r²SCAN predicts that HfSe2S (P-1) has a computed bandgap of 0.78 eV.
DFT (r2SCAN) gives V2F7 (Imma, #74) (start: r²SCAN) an Eg (r2SCAN starting point of G0W0) of 0.55 eV.
In experiments on CdIn2S4 (Fd-3m), the smallest direct gap is 2.62 eV (300 K, absorption) and the band gap is 2.3 eV (thiospinel, powder, UV-vis/NIR diffuse reflectance). HSE gives CdIn2S4 (Fd-3m) a computed direct band gap of 2.35 eV and a computed band gap with SOC of 2.22 eV.
Boltzmann equation in PET-MAD, on a structure that the potential relaxed and DFT didn't, with Sc's mass set to 91.2 predicts that NaScSi2O6 (C2/c) (temperature: 300, mass of: Sc, mass: 91.2) has a proportion of lattice thermal conductivity due to intermode tunnelling at 300 K (Boltzmann transport, ML interatomic potential, modified mass for one element) of 9.51 %, a Γ_4ph/Γ_total of heat-carrying modes (300 K, MLIP-based BTE, modified mass for one element) of 6.7 %, a κ-weighted median phonon MFP at 300 K with mass substitution on one element (Boltzmann transport, ML force field) of 19.5 nm, an a-axis lattice thermal conductivity at 300 K (BTE, machine-learned potential, atomic mass of one element modified) of 4.11 W/mK, a b-axis lattice thermal conductivity κ_lat at 300 K with mass substitution on one element (machine-learned interatomic potential, phonon BTE) of 4.20 W/mK and a c-axis κL at 300 K (MLIP, phonon BTE, one element's mass modified) of 6.88 W/mK.
Meep, on r2SCAN+rVV10 with the gap of HSE06 predicts that rhombohedral PbNb2O6 (R3m) has a wire-grid extinction ratio (ER) at λ = 248 nm of 21.5 dB and an optical transmission through the wire-grid polarizer (WGP) at 248 nm of 33 %.
r2SCAN, from the optical spectrum predicts that Pd5Te6 (C2/m, #12) has a Drude plasma frequency of 4.31 eV.
r²SCAN predicts that Ga3InSe4 (P6_3mc, #186) has an incompressibility of 22 GPa.
When WTl2O4 (phase not stated) is measured, the formation enthalpy is -1159 kJ/mol (298 K). r2SCAN+rVV10 gives WTl2O4 (C2, #5) a heat of formation of -1.76 eV atom⁻¹.
r2SCAN's bands fitted to HSE06's (with spin-orbit coupling) predicts that Ga2Cd4HgSe8 (I-4m2, #119) (temperature: 600, bands: hse06, carriers: electrons, doping: 19) has a band gap used in the calculation (HSE06 with spin-orbit coupling) of 1.40 eV.
HSE gives Be3HgTe4 (P-43m, #215) a computed direct band gap of 1.72 eV.
HSE06, with r2SCAN's spin-orbit correction and a shift set by hand gives Ga2Sr3N4 (Pnna, #52) (wavelength: 355, thickness: 2000, diameter: 50, bias: 3, gap: HSE06, bands: semilocal, shift: 0.34) (remark: with an input set by hand) a computed photodiode band gap of 3.10 eV.
r²SCAN gives the (20-3) surface of Zr4Zn2O (C2/m) a surface energy γ of 1.74 J/m^2.
r²SCAN predicts that the Heusler AlZrPd2(211) surface has a surface energy γ of 1.75 J/m^2.
r²SCAN gives the Al2Ga2La(110) surface (I4/mmm, #139) a work function φ of 3.80 eV.
HSE gives BaLa2O4 (Pnma) a computed direct band gap of 4.62 eV.
r2SCAN+rVV10 predicts that the (010) surface of TmTe5 (Cmcm) has a work function φ of 5.34 eV.
GGA-PBEsol predicts that ZrHf2N (P6_3/mmc, #194) has an ωln of 6.3 meV, a clean-limit London penetration depth of 101 nm, an intrinsic coherence length ξ0 of 5 nm, a spread of SC gap Δ(k) over the FS of 75 % and a λ × mean-squared phonon energy of 419 meV².
r2SCANh predicts that CaHfN2 (R-3m) has a heat of formation of -1.82 eV atom⁻¹.
r²SCAN predicts that Ni9Y2Gd (R-3m, #166) has an incompressibility of 144 GPa.
r2SCAN with independent particles and r2SCANh's gap gives Nb2Ba2O7 (Cmcm, #63) (gap: own, wavelength: 589, thickness: 500) a polarization anisotropy of the absorption onset of 0.17 eV, an α at λ = 589 nm of 0.00 per μm, a theoretical maximum solar cell efficiency for a film 500 nm thick of 0.0 %, an IPA optical dielectric constant of 4.56 and an Abbe number Vd of 24.2.
r²SCAN predicts that C40 TaSi2 has a square root of the Fermi-surface average of v_F² of 4.91 10⁵ m/s, an a-axis plasma energy ħω_p of 3.34 eV, a plasma energy along the b direction of 3.34 eV and a c-axis plasma frequency of 4.20 eV.
r2SCAN+U predicts that double perovskite ReCoBa2O6 has an energy gain of noncollinear order over the lowest collinear state of 0.0 meV per magnetic atom, an energy gain of noncollinear order at fixed geometry of 0.0 meV per magnetic atom, a stabilisation energy of non-coplanar magnetic order with respect to the lowest-energy planar or collinear order of 0.0 meV per magnetic atom, a stabilisation energy of the lowest-energy order found (collinear or non-collinear) with respect to the candidate's own magnetic order of 0.0 meV per magnetic atom, a net magnetization per magnetic atom after relaxation of the spin directions of 2.00 μ_B and a magnetization allowing for noncollinear spins of 0.18 T.
r²SCAN predicts that ScRuB2 (Pnma) has an atomic volume of 11.2 Å³/atom.
r²SCAN gives Ca3La3Au4 (Amm2) a magnetic moment per atom of 0.00 Bohr magnetons per atom.